Computed values

r2SCAN+U run on NiPbNa2F6 in C2/m, #12 finished: atomic volume = 14.3 Å^3/atom
DFT (r2SCAN) run on Ba8RhPt2Ag in P2/m finished: atomic volume = 44.8 Å^3/atom
r2SCAN+U run on CrMgO3 in Pnma, #62 finished: atomic volume = 9.3 Å^3/atom
DFT (r2SCAN) run on RbDyW2O8 in P-3m1 finished: atomic volume = 19.9 Å^3/atom
r2SCAN+rVV10 run on Ag2RbCs2Br7 in I4/mmm, #139 finished: atomic volume = 33.4 Å^3/atom
DFT (r2SCAN) run on InZn5La6 in Cmmm, #65 finished: atomic volume = 27.3 Å^3/atom
r2SCAN+U run on Pd2CuO4 in Fd-3m, #227 finished: atomic volume = 11.5 Å^3/atom
DFT (r2SCAN) run on CaLi3P2 in Immm, #71 finished: atomic volume = 17.1 Å^3/atom
r2SCAN+rVV10 run on C6H5N2NaO6 in C2, #5 finished: atomic volume = 9.7 Å^3/atom; vs measured: volume = 10.05 Å³/atom (203 K, diffraction)
DFT (r2SCAN) run on AlPd2Ca2 in Immm, #71 finished: atomic volume = 21.8 Å^3/atom
r2SCAN+rVV10 run on VAg3Se4 in Pmn21, #31 finished: atomic volume = 24.7 Å^3/atom
r2SCAN+rVV10 run on Ag2TeSeS2 in Cc, #9 finished: atomic volume = 23.4 Å^3/atom